DFT results

Ge3STe2(010) slab [Cm], 4.0 Å film by HSE06@PBE -> electron affinity 3.74 eV
ZnTe(10-10) slab [P6422], 13.5 Å film by PBE -> electron affinity 4.04 eV; vs expt.: ZnTe (F-43m): electron affinity = 3.5 eV (300 K)
PbS, (001) thin film, about 15 Å thick, with Sn for the outermost Pb by PBEsol+U -> electron affinity 4.04 eV
ZrHfO4(010) slab [Pc], 10.5 Å film by HSE06@PBE -> electron affinity 2.49 eV
tetragonal WO3(100) slab [P4/ncc], 13.4 Å film by PBE -> electron affinity 7.56 eV; vs expt.: WO3 (P21/c): electron affinity = 6.4 eV
RbO(010) slab [Immm], 11.9 Å film by LAK -> electron affinity 1.23 eV
SnSi5(010) slab [Imm2], 5.9 Å film, hydrogen-capped by HSE06@PBE -> electron affinity 2.90 eV
CrOCl [Pmmn], two-dimensional (2D) nanosheet, 3 layers by r2SCAN+rVV10 -> electron affinity 4.81 eV
wolframite-type WMgO4(001) slab [P2/c], 10.0 Å film by PBEsol -> electron affinity 4.08 eV
La2O2Bi2SeS3, two-dimensional (2D) nanosheet by PBE (remark: doubtful) -> electron affinity 4.62 eV
GaAuSTe(11-20) slab [R3m], 8.5 Å film by WC -> electron affinity 4.22 eV
Al2Ga2InAs5(010) slab [Cm], 6.2 Å film by LDA -> electron affinity 4.92 eV
WMoSe4 [C2/m], sheet, 3 layers by rev-vdW-DF2 -> electron affinity 4.03 eV
YPO4, (100) film, about 10 Å thick by LDA -> electron affinity 2.39 eV
Cd2PI(11-20) slab [P3m1], 10.9 Å film by HSE06@PBE -> electron affinity 3.69 eV
SnPb4Te5(11-20) slab [R-3m], 9.1 Å film by r2SCAN -> electron affinity 3.77 eV
BN [Fmm2], two-dimensional (2D) nanosheet, 4 layers by rev-vdW-DF2 -> electron affinity 2.21 eV; vs expt.: BN (cubic, F-43m): electron affinity = -0.3 eV
wurtzite MgO(11-20) slab [P63mc], 5.0 Å film by PBEsol -> electron affinity 2.59 eV; vs expt.: MgO (Fm-3m): electron affinity = 1 eV
zinc-blende AlAs(110) slab, 16.2 Å film by LAK -> electron affinity 4.06 eV; vs expt.: AlAs (zincblende, F-43m): electron affinity = 3.5 eV (298 K)
Ta2O5(010) slab [Cmmm], 13.0 Å film by LAK -> electron affinity 4.32 eV; vs expt.: Ta2O5 (phase not stated): electron affinity = 3.3 eV
Pb2RbAsBr2(11-20) slab [P-6m2], 8.6 Å film by HSEsol -> electron affinity 3.24 eV
NaCl-type SnSe(110) slab, 8.4 Å film by SCAN -> electron affinity 3.75 eV; vs expt.: SnSe (orthorhombic (GeS-type, Pnma)): electron affinity = 4.03 eV ((100) face, photoemission plus optical absorption)
Bi2Te3, sheet by PBE -> electron affinity 4.33 eV
GeSnO4 [P21/c], (001) surface, 10.3 Å film by r2SCAN -> electron affinity 5.86 eV
Ga8Se7S, neutral Se-site vacancy (site 1 of 3) in a sheet, 32-atom cell by HSE06@PBE -> electron affinity 4.32 eV
BiSbSe2Te [R3m], two-dimensional (2D) nanosheet, 3 layers by PBE -> electron affinity 4.74 eV
BiSb(11-20) slab [R3m], 6.7 Å film by PBE -> electron affinity 4.14 eV
MoW2S6, neutral antisite Mo on the S sublattice (next to 2 Mo and 1 W) in a sheet, 27-atom cell by PBEsol0 (remark: doubtful) -> electron affinity 4.20 eV
2H-Si(11-20) slab, 5.7 Å film, hydrogen-capped by HSE06 -> electron affinity 2.74 eV
Al2TeSe, two-dimensional (2D) nanosheet by PBE (remark: doubtful) -> electron affinity 3.58 eV
Ge2SeS [Pmc21], two-dimensional (2D) nanosheet, 3 layers by LDA (remark: doubtful) -> electron affinity 3.77 eV
Janus PtSSe [P3m1], two-dimensional (2D) nanosheet, 2 layers by PBE (remark: doubtful) -> electron affinity 5.37 eV